Formula; Symmetry; Case; Theory; Remark; Result; measured
SnCrS2; R-3m; -; PBEsol; not the ground state; incompressibility 69 GPa; -
LiNaTe; P42/mmc; -; r2SCAN; -; ΔHf -1.12 eV per atom; -
CaSrBa2Sb2; P-4m2; -; HISS; -; incompressibility 27 GPa; -
VClBr3; Pmn21; at 4 GPa; sX-LDA; -; highest spin moment of any atom 1.369 μB; -
Sn2InNi3; P6/mmm; biaxially strained by +1.5% in the (0001) plane; r2SCAN; -; V/N 17.4 Å3/atom; -
Co4MnSc; F-43m; -; r2SCAN; -; lowest zone-center optical phonon frequency (negative if imaginary) 161.7 cm-1; -
W2SrBaO8; I-4; -; PBEsol; -; incompressibility 66 GPa; -
Sn4Au2Pd; R-3m; -; r2SCAN+SOC; -; V/N 22.9 Å3/atom; -
LuScAu2O6; P2/m; +4.5% biaxial strain in the (100) plane, other dimensions held; PET-MAD-S 1.6 (machine-learned potential); without LO-TO splitting; top zone-centre optical mode 685 cm-1; -
CsCl-type ZnLa; -; -; r2SCAN; -; V/N 26.4 Å3/atom; volume 26.37 Å³/atom (diffraction)
Au3Na2KP2; R-3m; -; AM05; -; hole effective mass mh* harmonically averaged over directions 0.262 m0; -
CaHfN2; P4/nmm; -; PET-OMat-S (machine-learned potential); -; incompressibility 116 GPa; -
V3Ag; Pm-3n; -; PBEsol; -; lowest zone-center optical phonon frequency (negative if imaginary) 94.10 cm-1; -
ScAlWO6; P-31c; -; PBEsol; -; "hole effective mass mh* harmonically averaged over directions 0.917 m0; VRH shear modulus G 106.9 GPa; Young's modulus (Voigt–Reuss–Hill average) 272.5 GPa; elastic stiffness c11 382.3 GPa; elastic stiffness c12 162.3 GPa"; -
MgZnSe2; R3m; -3.6% biaxial strain in the (0001) plane; r2SCAN; -; V/N 23.3 Å3/atom; -
VO4; C2/c; -; evGW@r2SCAN; -; calculated VBM–CBM gap 3.59 eV; -